When SnReS₄ (space group P3m1) is calculated with HSE06 (remark: doubtful: it includes the strain energy of another functional's geometry), the formation energy is -0.2 eV/atom.
Experimentally, BaTiO3 (P4mm) has a formation enthalpy of -1660 kJ/mol (298 K, Barin's thermochemical tables). When tetragonal perovskite BTO is calculated with RPA@r2SCAN, the formation energy is -3.4 eV/atom.
We ran HSE06 on Fe₃Co₃Pd₂ (space group Fmmm) (remark: doubtful: it includes the strain energy of another functional's geometry) and found that its formation energy is -0.2 eV/atom.
When LaCuSeSO8 (space group P3m1) is calculated with SevenNet-l3i5 (machine-learned potential), the formation energy is -1.5 eV/atom.
We ran r2SCAN+SOC on Hf₄AuCu₂Ga (space group R3̄m) and found that its formation energy is -0.3 eV/atom.
We ran HSE06 on Pd₂Co₈Ni (space group C2/m) (remark: doubtful: it includes the strain energy of another functional's geometry) and found that its formation energy is -0.1 eV/atom.
When SrLaCu₂Al₁₂ (space group I4/mmm) is calculated with PBEsol, the formation energy is -0.2 eV/atom.
We ran SOGGA11 on Fe₅Ir (space group Amm2) (remark: doubtful: the cell isn't fully relaxed) and found that its formation energy is 0.0 eV/atom.
When SbAs7O12 (space group P1) is calculated with SevenNet-0+D3(BJ) (machine-learned potential), the formation energy is -1.2 eV/atom.
When Hf₄Si₂AsS (space group P6̄m2) is calculated with LDA, the formation energy is -1.0 eV/atom.
We ran HSE06 on YSeH (space group P6̄m2) and found that its formation energy is -1.7 eV/atom.
We ran MS-PBEl on ordered FeCo₂Al₀.₅Ga₀.₅ (space group P4/nmm) (remark: doubtful: it includes the strain energy of another functional's geometry) and found that its formation energy is -0.4 eV/atom.
When MgLi2SiSe4 (space group I-42m) is calculated with PET-OMAD-S (machine-learned potential), the formation energy is -1.0 eV/atom.
We ran PBEsol on VMoF₆ (space group R3̄) and found that its formation energy is -2.5 eV/atom.
We ran r2SCAN on Zr₃AlTe (space group Cmcm) and found that its formation energy is -0.5 eV/atom.
When Ru3Ir2Co2 (space group R-3m) is calculated with LDA (remark: doubtful: it includes the strain energy of another functional's geometry), the formation energy is 0.1 eV/atom.